Calculated properties

rhombohedral Sb (space group R-3m) by r2SCAN meta-GGA → volume 31.4 Å³/atom; vs expt.: volume = 30.14 Å³/atom (diffraction)
Ba2HfO4 (space group #139) by optB88-vdW → lowest optical phonon at the zone centre (negative if imaginary) 90.21 cm⁻¹
HfO8Zr3 (space group #123), at 6 GPa by PBE+rVV10L → mean electron effective mass 0.81 m_e
HfSSe, isolated sheet by PET-OMAD-S (machine-learned potential) → lowest optical phonon at the zone centre (negative if imaginary) 104.1 cm⁻¹
B1 lanthanum phosphide, with the lattice vectors of LaSe by PBE+D3 (remark: without LO-TO splitting) → highest zone-center phonon frequency 165 cm-1
rock-salt ZnO (space group Fm-3m), +1.5% shear strain between [110] and [001] by DFT (PBE) (remark: without LO-TO splitting) → highest zone-center phonon frequency 212 cm-1; vs expt.: unstrained ZnO (P63mc): highest zone-centre phonon = 551.7 cm⁻¹ (single crystal, 10 K, inelastic neutron scattering)
SiO2 (space group C2), +1.5% biaxial strain in the (001) plane by HSE06@PBE → computed band gap 7.36 eV; vs expt.: unstrained SiO2 (amorphous, fused silica): band gap = 9.0 eV (298 K)
CuO2Rb3 (space group #14), under +4.5% shear between [100] and [010] by DFT (PBEsol) → energy relative to the unstrained cell 1.606 meV/atom, shear stress 0.484 GPa